Computed values

Crystal; Symmetry; Case; Method; Remark; Volume per atom [Å^3/atom]; measured
Cd₂Zn₃S₄Se; R3m; 0.5 GPa; PBEsol; -; 21.9; -
Sr₂Ge₂As₃Cl₃; Cm; -; MACE-MPA-0 (machine-learned potential); doubtful: it relaxed to a cell whose proportions differ from the given one's by over 8%; 29.8; -
orthorhombic GeS; Pnma; -; rev-vdW-DF2; -; 20.9; volume = 20.48 Å³/atom (diffraction)
rock-salt aluminum nitride; -; -; revPBE+D3(BJ); -; 8.0; AlN (P63mc): volume = 10.43 Å³/atom (diffraction)
YGa₂InN₄; I4̄m2; -; PET-MAD-S 1.6 (machine-learned potential); -; 11.7; -
CdHgSe₂; P4̄m2; (001) plane strained biaxially by +0.5%; WC; -; 29.3; -
lead zirconate; Pnma; -; MACE-MPA-0+D3(BJ) (machine-learned potential); -; 14.3; PbZrO3 (Pbam): volume = 14.27 Å³/atom (100 K, diffraction)
D022 niobium trialuminide; I4/mmm; (001) plane strained biaxially by +1.5%; MACE-MPA-0 (machine-learned potential); -; 15.8; -
W₃MoB₈; P3m1; -0.8% uniaxial strain parallel to [0001]; MACE-MPA-0 (machine-learned potential); -; 9.3; -
Zn₂In₃AlO₈; R3̄m; -; SevenNet-0 (machine-learned potential); -; 12.4; -
AlB3N4; P-6m2; -; rev-vdW-DF2; -; 10.7; -
Ga3AlPAs3; R3m; -; GFN1-xTB (tight binding); -; 23.0; -